Stillinger-Weber (force field) predicts that Cd3Hg5Zn2Te10 (P1) has a mean atomic volume of 32.6 A^3/atom.

When bulk ZnS (6H, P63mc) is measured, the band gap is 3.84 eV. HSE06@PBE predicts that a (10-10)-oriented 6H-ZnS surface (d_slab = 11.1 Å) has a theoretical Eg (direct) of 1.994 eV.

PET-OMat-S (machine-learned potential) predicts that Fe substituting for Mn in CaMnAsBi (I-4m2) (under +3% of biaxial strain in the (001) plane (on the ordered crystal's own axes), 1 in 10) has a substitutional energy of 0.19 eV.

rev-vdW-DF2 predicts that Nb substituting for Zr in C15 ZrZn2 (Fd-3m) (1 in 8) has a density of states within about 0.4 eV of the Fermi energy of 0.951 states/eV per atom.

DFT-PBEsol gives the S_As defect (next to 3 Ga and 1 In) in InGa2Al2As5 (Cm) (1 out of 15) an a-axis lattice constant of 7.071 Å, a lattice parameter b of 4.069 Å, a length of lattice vector c of 16.77 Å, an average distance from the dopant site to its 4 nearest neighbors of 2.529 Å and a volumetric strain based on volume per atom of 0.324 %.

DFT-r2SCAN gives LaBi2GaBr3 (P4/mmm) a mean atomic volume of 34.3 A^3/atom.

r2SCAN+D4 gives a (101)-oriented bct C surface (I4/mmm) (slab thickness 6.5 Å, H-passivated) an ionisation energy of 3.30 eV.

DFT (LDA) predicts that the Ru_Co defect (6-fold site) in Ti4Co7Ge6 (Im-3m) (x_Ru = 7.14%) (remark: doubtful: the average over energy may be far from the value at the Fermi level itself, and can even change the other way) has a density of states within about 0.4 eV of the Fermi energy of 0.531 states/eV per atom.

Experimentally, In2O3 (Ia-3) has an electron affinity of 4.45 eV. PBE+D3(BJ) predicts that the (0001) surface of corundum-type In2O3 (R-3c) (7.4 Å film) has an electron affinity χ of 4.83 eV.

PBE+D4 gives a (110)-oriented CsCl-type RbI surface (d_slab = 15.4 Å) (remark: doubtful: it includes the strain energy of another functional's geometry) a surface formation energy of 0.18 J/m^2.

DFT-PBE gives Ga substituting for Si (site 1 of 4) in Sn3Ge3Si4 (Imm2) (25% Ga) an a-axis lattice constant of 4.190 Å, a lattice parameter b of 4.098 Å, a length of lattice vector c of 30.50 Å, an average distance from the dopant site to its 4 nearest neighbors of 2.605 Å and a volumetric strain based on volume per atom of 1.553 %.

DFT-r2SCAN predicts that the C_N defect (site 6 of 6) in Al5GaN6 (P3m1) (1 out of 24) has a theoretical width of the largest electronic gap close to EF of 3.344 eV and a theoretical gap between the highest occupied and lowest unoccupied levels of 0.000 eV.

DFT-PBEsol gives the Cu_Ni defect in alpha-NiS (P63/mmc) (x_Cu = 16.7%) a density of states within about 0.4 eV of the Fermi energy of 0.676 states/eV per atom.

DFT-r2SCAN predicts that the neutral v_Si defect (6-fold site) in TiReSi (P-62m) (27-site supercell) has a density of states within about 0.4 eV of the Fermi energy of 0.524 states/eV per atom.

PBE+D3 gives the (100) surface of AlB2N2P (Imm2) (3.8 Å film) a theoretical Eg of 0.00 eV.

DFT-PBEsol gives the (101) surface of Ta2Si (I4/mcm) (5.9 Å film) a vacuum work function of 3.79 eV.

DFT (LDA) gives a (100)-oriented slab of IrRh5 (approx. thickness: 13 Å, orientation: {111} (parent cubic basis), substitution: Co for outermost Rh) a total magnetic moment per atom of 0.63 Bohr magnetons per atom.

DFT-PBE predicts that the S_Cl defect in Pb2F2ClBr (P4mm) (1 out of 4) has an a-axis lattice constant of 4.161 Å, a length of lattice vector c of 7.794 Å, an average distance from the dopant site to its 8 nearest neighbors of 3.136 Å and a volumetric strain based on volume per atom of 0.208 %.

DFT (LDA) gives the (010) surface of Fe2CoPt (Immm) (8.5 Å film) (remark: doubtful: it includes the strain energy of another functional's geometry) a surface formation energy of 2.44 J/m^2.

DFT-r2SCAN predicts that a (0001)-oriented Cu3Sn surface (P63/mmc) (d_slab = 6.4 Å) (remark: doubtful) has a density of states within about 0.2 eV of the Fermi energy of 0.378 states/eV per atom.

PBE+D3(BJ) predicts that a sheet of AuBr (P42/ncm) (3 layers) has an ionisation energy of 5.29 eV.

In experiments on GeSe (Pnma), the band gap is 1.26 eV (nanostructure, 4 layers, diffuse reflectance). HSE06@PBE gives a 2D sheet of alpha-GeSe (Pnma) (1L) a theoretical Eg of 1.59 eV.

DFT-PBE predicts that the P_Si defect (site 1 of 4) in GeSi4C4Sn (Cm) (1 out of 12) (remark: doubtful) has a density of states within about 0.4 eV of the Fermi energy of 0.136 states/eV per atom.

r2SCAN+D3(BJ) predicts that a (010)-oriented InGaAs2 surface (Cm) (d_slab = 10.4 Å) (remark: doubtful: it includes the strain energy of another functional's geometry) has a surface formation energy of 0.74 J/m^2.